First-principles data

Compound, Symmetry, Case, experiment, Functional, Remark, Result
trigonal HgZnS2, P3m1, -, -, HSE06@PBE, -, calculated direct band gap 1.454 eV
BaTaPO2, P4/mmm, -, -, SevenNet-l3i5 (machine-learned potential), -, cell volume per atom 17.2 Å3/atom
trigonal Zn2STe, P3m1, -, -, PET-MAD-S 1.6+D3(BJ) (machine-learned potential), -, lowest optical phonon frequency at Γ (imaginary shown as negative) 56.44 cm⁻¹
WMoTe4, -, sheet, -, PBE0@PBE, -, electron affinity (EA) 2.92 eV
orthorhombic SrCr2O4, Pmn2_1, -, -, PBE+U, -, net magnetic moment μ 0.00 Bohr magnetons per atom
trigonal Zn2SSe, P3m1, +1% biaxial strain parallel to (0001), -, PBEsol, -, lattice constant a 3.918 Å; c lattice constant 25.26 Å; mass density 4.783 g cm⁻³; mean NN distance 2.364 Å; minimum distance from S to its nearest neighbors 2.316 Å; distance from S to its farthest first-shell neighbor 2.369 Å
monoclinic SnSiO4, P2_1, +3% biaxial strain parallel to (001), -, PBEsol, -, effective mass of electrons 0.60 mₑ
CdSnO2, P4/mmm, -, -, RPBE, doubtful: it includes the strain energy of another functional's geometry, formation energy -0.74 eV per atom
orthorhombic LiAgH2O2, Pma2, 6 GPa, -, PBEsol, -, cell volume per atom 8.0 Å3/atom
Zn5Se2Te3, I-4m2, +3% uniaxial strain along [001], -, PBE, -, lattice constant a 4.213 Å; c lattice constant 30.80 Å; mass density 5.271 g cm⁻³; mean NN distance 2.586 Å; minimum distance from Se to its nearest neighbors 2.536 Å; distance from Se to its farthest first-shell neighbor 2.537 Å
orthorhombic WMo, Cmmm, +0.8% biaxial strain parallel to (100), -, r2SCAN, -, density of electronic states g(E) within roughly 0.2 eV on either side of the Fermi level 0.491 states/eV per atom; average band velocity magnitude at EF 8.054 10⁵ m/s; energy difference ΔE with respect to the unstrained lattice 3.427 meV per atom; average in-plane stress (tensile positive) 4.397 GPa
monoclinic YScGaN3, Cm, -2% biaxial strain parallel to (001), -, PBEsol, -, distance from Ga to its farthest first-shell neighbor 2.325 Å; (001) out-of-plane strain 1.175 %
orthorhombic BaPbZr2O6, Pmm2, uniaxially strained by +1.5% along [001], -, r2SCAN, -, effective mass of electrons 0.68 mₑ
tetragonal PtGa2, P4/mmm, -, "PtGa2 (CaF2 type, Fm-3m): band gap = 0 eV (a metal, no gap)", PBE, -, calculated band gap 0.00 eV
trigonal InAl2As3, P3m1, uniaxially strained by +1.6% along [0001], -, PBE0, -, calculated band gap 2.17 eV
monoclinic Sn3GeSi2N8, Pm, -3.6% biaxial strain parallel to (001), -, HSE06@PBE, -, calculated direct band gap 2.263 eV
trigonal CuGaS2, P3m1, "-3% (0001) biaxial strain, out-of-plane dimension fixed", -, PBE+D3, -, energy difference ΔE with respect to the unstrained lattice 20.50 meV per atom; average in-plane stress (tensile positive) -6.040 GPa
trigonal CdZnSe2, P3m1, -, -, Stillinger-Weber (force field), -, cell volume per atom 25.1 Å3/atom
tetragonal RbLaRu2O6, P4/mmm, -, -, SevenNet-l3i5 (machine-learned potential), -, cell volume per atom 12.9 Å3/atom
ZnO, -, +3% biaxial strain parallel to (0001), unstrained ZnO (P63mc): band gap = 3.2 eV (300 K), MS2, -, calculated band gap 0.78 eV
tetragonal Sn2MgO3, P4/nmm, -, -, HSE06, -, calculated direct band gap 2.582 eV
fcc Sc, -, -, Sc (P63/mmc): bulk modulus = 56.7 GPa (298 K), PBE, -, K0 52 GPa
In2B2PSb3, P3m1, -, -, PET-OMAD-S (machine-learned potential), -, formation energy 0.28 eV per atom
corundum-type Ga2O3, -, -0.8% biaxial strain parallel to (0001), "unstrained Ga2O3 (C2/m): volume = 10.44 Å³/atom (273 K, diffraction)", PBEsol, -, cell volume per atom 9.6 Å3/atom
monoclinic RuCo3Si8, C2/m, 6 GPa, -, revTPSS, -, density of electronic states g(E) within roughly 0.4 eV on either side of the Fermi level 0.378 states/eV per atom
trigonal Cu2AuIn2, P3m1, -2% biaxial strain parallel to (10-10), -, r2SCAN, -, calculated band gap 0.00 eV
4H-SiC, -, +1.2% biaxial strain parallel to (0001), -, PBE, -, energy difference ΔE with respect to the unstrained lattice 5.122 meV per atom; average in-plane stress (tensile positive) 6.626 GPa
2H-WSe2, -, -, smallest direct gap = 1.62 eV (spectroscopic ellipsometry), GW (G0W0 from LDA), doubtful, calculated direct band gap 1.924 eV
monoclinic NiIrCl6, C2, -, -, PBE+D3(BJ), -, density of electronic states g(E) within roughly 0.2 eV on either side of the Fermi level 0.639 states/eV per atom; spin polarisation in the vicinity of the Fermi level 82.29 %; largest atomic spin magnetic moment 1.157 μB
hexagonal MoWS2Se2, P-6m2, -, -, optB88-vdW, -, effective mass of electrons 0.65 mₑ
monoclinic Sb4Se3SI4, Pm, uniaxially strained by -2% along [100], -, LDA, -, calculated direct band gap 1.264 eV
trigonal Al2NP, P3m1, -, -, SevenNet-0 (machine-learned potential), -, arithmetic mean of the Voigt and Reuss shear moduli 34.82 GPa; isotropic Young's modulus in the Voigt–Reuss–Hill (VRH) scheme 92.53 GPa; elastic stiffness coefficient c11 103.5 GPa; elastic stiffness coefficient c12 49.96 GPa; elastic stiffness coefficient c13 93.74 GPa; elastic stiffness coefficient c33 265.9 GPa